Computed values

Calculations on Zn4AuZr (P6/mmm, No. 191) with HSE06 (remark: without LO-TO splitting) yield a highest Γ-point phonon frequency of 216 1/cm.

Calculations on PbNa2Br4 (Cmmm, No. 65) with MACE-MPA-0 (machine-learned potential) yield a lowest ω_opt(Γ) (< 0 if imaginary) of 35.59 1/cm.

With AM05+SOC, we obtain for HfSe (P63/mmc) a DOS near EF (about ±0.2 eV) of 0.265 states/eV per atom.

With r²SCAN, we obtain for ordered CuIn0.5Al0.5Se0.5S1.5 (P1, No. 1) an average volume per atom of 21 Å3/atom.

Calculations on ordered Sc0.5In0.25Ga0.25N (P4mm, No. 99) with PBEsol yield an average volume per atom of 11 Å3/atom.

With r2SCAN+D3(BJ), we obtain for beryllium sulfide (P-3m1, No. 164) (under biaxial strain of -3% in the (0001) plane) an average volume per atom of 15 Å3/atom.

Calculations on Mg4SSe3 (Pm-3m) (at 3 GPa) with r²SCAN yield an a-axis lattice constant of 5.329 Å, a crystal density of 4.017 g/cm^3, an average nearest-neighbor distance of 2.665 Å, a minimum distance from S to its nearest neighbors of 2.665 Å, a maximum distance from S to its first-shell neighbors of 2.665 Å and a ΔV/V0 of -3.876 %.

With B1WC, we obtain for GeCu2O4 (C2/c, No. 15) a magnetic moment of 0.0 Bohr magnetons per atom.

With rVV10, we obtain for HOF (P2_12_12_1, No. 19) a lowest ω_opt(Γ) (< 0 if imaginary) of 76.75 1/cm.

Calculations on antifluorite lithium telluride with r²SCAN yield a low-frequency dielectric constant of 8.

Calculations on ordered BePbP1.5Sb0.5 (C2, No. 5) with r²SCAN (remark: without LO-TO splitting) yield a highest Γ-point phonon frequency of 556 1/cm.

Calculations on MoZrN (P31m, No. 157) with HISS yield a DOS near EF (about ±0.2 eV) of 0.267 states/eV per atom.

With MS-B86bl, we obtain for Ni2RhSc (P4/mmm, No. 123) (in the ScRhPt2 lattice) a magnetic moment of 0.3 Bohr magnetons per atom.

With BLYP, we obtain for ZnPtCaSr (F-43m, No. 216) an average volume per atom of 26 Å3/atom.

Calculations on V6IrAl (Pm-3) with MS-B86bl yield an average volume per atom of 14 Å3/atom.

With revTPSS, we obtain for In2Pb3O5Se (P4/mmm, No. 123) a calculated energy gap of 0.2 eV.

Calculations on CsKLi2ZrSe4 (P2) (-3% uniaxial strain along [100]) with r²SCAN yield an a-axis lattice constant of 6.148 Å, a lattice parameter b of 6.339 Å, a cell parameter along the c axis of 7.588 Å, a crystal density of 3.585 g/cm^3, an average nearest-neighbor distance of 2.785 Å and a minimum distance from K to its nearest neighbors of 3.538 Å.

With PBEsol, we obtain for KAlO2 (P63/mmc) a calculated min. direct gap of 4.591 eV.

With LDA, we obtain for Sc3ZnO (Pm-3m) a lowest ω_opt(Γ) (< 0 if imaginary) of 144.8 1/cm.

Calculations on ZnBeTe2 (P-4m2, No. 115) (under uniaxial strain of -1.6% in the [110] direction) with PBEsol yield an average volume per atom of 25 Å3/atom.

With PET-MAD-S 1.6 (machine-learned potential), we obtain for Sn2WZrSe3S5 (P1, No. 1) (remark: doubtful: the cell and its end members may not have kept one structure) an energy of mixing ΔE_mix (reference states: ZrWSn2S8 and ZrWSn2Se8, both in space group C2/m) of -7.450 meV/atom.

With r²SCAN, we obtain for PdTlRbF3Br (Pm, No. 6) (under biaxial strain of +1% in the (001) plane) a lowest ω_opt(Γ) (< 0 if imaginary) of 16.63 1/cm, a mean high-frequency relative permittivity of 3.170 and a polarization-averaged long-wavelength refractive index of 1.781.

Calculations on PdHfSi (Pnma, No. 62) with SOGGA yield an average volume per atom of 16 Å3/atom. As measured, it has a volume of 16.05 Å³/atom (diffraction).

With LDA, we obtain for Bi2In2Se5 (P-3m1, No. 164) (under biaxial strain of -3% in the (0001) plane) an average volume per atom of 25 Å3/atom.